Computed values

L12 Pd3Au was studied in linear response in PBEsol, where its dimensionless e-ph coupling constant equals 0.24. AlBS3 (Cc) was studied in r2SCAN meta-GGA, where its formation energy equals -0.8 eV atom⁻¹. Heusler Ru2TiSn (Fm-3m) was studied in r2SCAN, quasi-harmonic to first order, where its direction-averaged linear expansion coefficient αL(300 K) computed with the r2SCAN functional equals 7.1 ppm/K, its average linear thermal expansion coefficient from 300 to 1000 K calculated with r2SCAN equals 7.5 ppm/K and its r2SCAN Grüneisen parameter γ at 300 K equals 1.88. beta-CuGaO2 was studied in r2SCAN meta-GGA, where its conduction-band effective mass equals 0.76 m₀. Within HSE06 hybrid DFT, BeSi3P2 (I-4m2) is found to have a calculated Eg of 1.2 eV. Within r2SCAN+rVV10, wurtz-stannite Ag2CdGeS4 is found to have a formation energy of -0.4 eV atom⁻¹. Within r2SCAN meta-GGA, LaAcRu4 (F-43m) is found to have an average volume per atom of 20 Å^3/atom. Zr2WO6F2 (Cmm2) was studied in HSE06 hybrid DFT, where its calculated direct band gap equals 3.88 eV. Within r2SCAN+rVV10, BaAuSF (P42/ncm) is found to have an average volume per atom of 22 Å^3/atom. InGa3SeS3 (P3m1) was studied in rev-vdW-DF2, where its calculated direct band gap equals 0.90 eV. Within r2SCAN+rVV10, SrBe3O4 (P-62c) is found to have an average volume per atom of 10 Å^3/atom. In experiments on SrBe3O4 (P-62c), the volume is 10.21 Å³/atom (diffraction). Within r2SCAN+rVV10, HgCdS2 (R-3m) is found to have a static dielectric constant ε0 of 10. Sc2ZrO5 (P-1) was studied in r2SCAN meta-GGA, where its density equals 4.59 g/cm^3, its formation energy with respect to competing phases equals 44 meV per atom and its atomisation energy per atom equals 7.26 eV atom⁻¹. Within HSE06 hybrid DFT, K2MgTiO4 (P2/m) (remark: without LO-TO splitting) is found to have a highest optical phonon frequency at Γ of 631 1/cm. Within r2SCAN+rVV10, Cs3Cu3Sb2 (R-3m) is found to have a calculated direct band gap of 1.51 eV. BaGeI4 (P2/c) was studied in r2SCAN+rVV10, where its density equals 4.84 g/cm^3, its formation energy with respect to competing phases equals 54 meV per atom and its atomisation energy per atom equals 3.16 eV atom⁻¹. Within GGA-PBEsol, Ti2TcPt (Fm-3m) is found to have a net magnetic moment μ of 0.0 μ_B/atom. Within r2SCAN meta-GGA, half-Heusler ScAuSn (F-43m) is found to have a density of 8.87 g/cm^3, a formation energy with respect to competing phases of -165 meV per atom and an atomisation energy per atom of 4.39 eV atom⁻¹. Y2MgSn2 (P4/mbm) (wavelength: 300, thickness: 10) was studied in PBE, from the optical spectrum, where its Drude plasma energy ħω_p equals 2.65 eV. Within GGA-PBE, Zn3PI3 (R3m) is found to have a density of 4.60 g/cm^3, a formation energy with respect to competing phases of 115 meV per atom and an atomisation energy per atom of 1.89 eV atom⁻¹. In the lab, Zn3PI3 (disordered defect zincblende, F-43m) shows a density of 4.87 g/cm³. Within GW (G0W0@r2SCAN), NaAlP2S6 (Fdd2) is found to have a calculated Eg of 4.5 eV. Bi(NH2)S (Immm) was studied in optB86b-vdW, where its net magnetic moment μ equals 0.0 μ_B/atom. Within DFT-LDA, HfMoBeSi (Amm2) is found to have a net magnetic moment μ of 0.0 μ_B/atom. Within r2SCAN+rVV10, Ba2SnCl6 (P-62m) is found to have an average volume per atom of 27 Å^3/atom. Within GGA-PBE, ZrNi2Ge2 (I4/mmm) is found to have a formation energy of -0.6 eV atom⁻¹. Ce4N4Te3 (Amm2) was studied in r2SCAN meta-GGA, where its formation energy equals -1.6 eV atom⁻¹. Sr2SnGeO6 (I4/m) was studied in a calculation of effective masses (r2SCAN on HSE06's structure, without spin-orbit coupling), where its mean hole effective mass mh* equals 1.71 m₀, its electron DOS mass equals 0.29 m₀, its m*e along the lightest axis equals 0.27 m₀, its maximum directional electron effective mass equals 0.31 m₀, its interband spacing to the next-higher band at the electron band edge equals 4.07 eV and its hole DOS mass equals 6.57 m₀. NaBF4 (I-42m) was studied in r2SCAN meta-GGA, where its static dielectric constant ε0 equals 4. Rb2MnVBr6 (P21/c) was studied in r2SCAN+U+rVV10, where its electron DOS mass equals 1.09 m₀, its smallest vertical gap to the next band up among states near the conduction band edge equals 0.00 eV, its m*e along the lightest axis equals 0.81 m₀, its maximum directional electron effective mass equals 0.89 m₀, its interband spacing to the next-higher band at the electron band edge equals 0.00 eV and its hole DOS mass equals 4.94 m₀. Within r2SCAN+D4, LiAu2PS4 (I222) is found to have a frequency of the lowest Γ-point optical mode of 44 1/cm and a max. Gamma-point phonon frequency (incl. LO/TO splitting) of 545 1/cm. In2Te2ICl (Pm) was studied in r2SCAN+rVV10, where its formation energy equals -0.7 eV atom⁻¹. Within r2SCAN meta-GGA, AgBiO2 (P21/m) is found to have a r2SCAN electronic dielectric constant of 5.72.